Simulation summary

As3Ge2Hg2P (space group P1) by DFT (PBEsol) → formation energy 0.03 eV per atom
CrCuAl (space group I4mm) by mBEEF (remark: not the ground state; doubtful) → mean density of states in a window of roughly ±0.2 eV centred on EF 0.560 states/eV per atom, mean Fermi speed 3.057 10⁵ m/s
C18H8N4O2 (space group C2/m), at a pressure of 1 GPa by r2SCAN+D3(BJ) → average volume per atom 9.1 Å³ per atom [experimental value: C18H8N4O2 (C2/m) at ambient pressure: volume = 10.04 Å³/atom (296 K, diffraction)]
Co3InY3 (space group Cmcm) by HSE06 hybrid DFT (remark: doubtful: it relaxed to a cell whose proportions differ from the given one's by over 8%) → magnetic moment per atom 0.56 μ_B/atom
CaCdO6SeZn (space group R3) by DFT-LDA → formation energy -1.64 eV per atom
Cu4ZnHgSn2Se6Te2 (space group Cm) by optPBE-vdW → calculated band gap 0.00 eV
C14H14N4O4 (space group P-1), (001) in-plane biaxial strain of +1.5% by r2SCAN+rVV10 → average volume per atom 9.1 Å³ per atom [experimental value: unstrained C14H14N4O4 (P-1): volume = 9.93 Å³/atom (298 K, diffraction)]
Ag4Sb (space group C2/m) by PET-MAD-S 1.6 (machine-learned potential) → Hill shear modulus 18.23 GPa, VRH-averaged elastic modulus E 51.05 GPa, ν_VRH 0.400, longitudinal sound velocity vl (polycrystalline) 3.375 km/s, polycrystalline shear wave velocity 1.376 km/s, elastic Debye temperature θD 173.5 K
PtSnSr (space group P213), lattice fixed to that of SrPtGe by r2SCAN meta-GGA → mean density of states in a window of roughly ±0.4 eV centred on EF 0.319 states/eV per atom
CdF6Rh (space group R-3) by MS0 → magnetic moment per atom 0.12 μ_B/atom
CaCoGe (space group C2/m), at a pressure of 6 GPa by PET-OMAD-S (machine-learned potential) → average volume per atom 17.3 Å³ per atom
Mg2O8Si2Sn (space group C2/m) by r2SCAN meta-GGA (remark: doubtful) → hole effective mass (harmonic mean over directions) 2.838 m_0